Calculated properties

ordered In0.5Al0.125Ga0.375S0.25Se0.75 in P3m1, #156 was studied in PET-OMat-S+D3(BJ) (machine-learned potential), where its mean atomic volume equals 26.0 Å³/atom.
Within PET-OMAD-S (machine-learned potential), Ga5AsSb4 in Cm is found to have a mean atomic volume of 27.3 Å³/atom.
Within PET-MAD-S 1.6 (machine-learned potential), ordered Sn0.75Si0.25C in P-43m, #215 is found to have a mean atomic volume of 14.5 Å³/atom.
Within PET-OMAD-S (machine-learned potential), Ga3AlN4 in Pm is found to have a mean atomic volume of 11.2 Å³/atom.
Within PBEsol, ordered Cd0.8Zn0.2S0.6Se0.4 in Cm, #8 is found to have a mean atomic volume of 24.8 Å³/atom.
Within PBEsol, half-Heusler TiCoSb in F-43m is found to have a mean atomic volume of 16.4 Å³/atom.
Within rigid-ion Morse (force field), ordered Mg0.5Zn0.5O in Cmmm, #65 is found to have a mean atomic volume of 12.4 Å³/atom.
Within PET-OMAD-S (machine-learned potential), SnC3Si8 in Cm, #8 is found to have a mean atomic volume of 15.4 Å³/atom.
Pb3CdSn2Te6 in Cmmm, #65 was studied in PET-OMat-S (machine-learned potential), where its mean atomic volume equals 33.6 Å³/atom.
ordered Na1.5Li0.5SbNbO6 in R3, #146 was studied in MACE-MPA-0 (machine-learned potential), where its mean atomic volume equals 11.9 Å³/atom.
ordered AlAs0.25P0.75 in P-43m, #215 was studied in GFN1-xTB (tight binding), where its mean atomic volume equals 21.4 Å³/atom.
Within MACE-MPA-0 (machine-learned potential), Pd4Ni2Sn3 in Amm2, #38 is found to have a mean atomic volume of 16.4 Å³/atom.
LuVS6 in Pm, #6 was studied in PBE+D3(BJ), where its mean atomic volume equals 18.9 Å³/atom.
Th3Rh3AlGa2 in Amm2, #38 was studied in PBEsol, where its mean atomic volume equals 19.8 Å³/atom.
Within rigid-ion Morse (force field), ordered Mg0.25Zn0.75O in P3m1, #156 is found to have a mean atomic volume of 11.7 Å³/atom.
K4Sb2O5 in Amm2, #38 was studied in MACE-MPA-0 (machine-learned potential), where its mean atomic volume equals 21.9 Å³/atom.
When Au (Fm-3m) is measured, the volume is 16.88 Å³/atom (293 K, diffraction). Within PET-MAD-S 1.6 (machine-learned potential), gold is found to have a mean atomic volume of 17.8 Å³/atom.
Within r²SCAN, Pd2Ni5IrSi8 in Cm is found to have a mean atomic volume of 13.0 Å³/atom.
Within PET-MAD-S 1.6 (machine-learned potential), AlIn in P4/mmm is found to have a mean atomic volume of 20.8 Å³/atom.
Within PBEsol, KLi in Pm-3m is found to have a mean atomic volume of 44.2 Å³/atom.
Hf3Si3N8 in Imm2, #44 was studied in PBE, where its mean atomic volume equals 11.4 Å³/atom.
Within MACE-MPA-0 (machine-learned potential), Tl3NbS2Se2 in Fmm2, #42 (remark: doubtful: it relaxed to a cell whose proportions differ from the given one's by over 8%) is found to have a mean atomic volume of 30.1 Å³/atom.
Within r2SCAN+rVV10, 2H-tin(IV) sulfide is found to have a mean atomic volume of 23.0 Å³/atom.
ZnCd3S3Se in Amm2 was studied in Stillinger-Weber (force field), where its mean atomic volume equals 24.3 Å³/atom.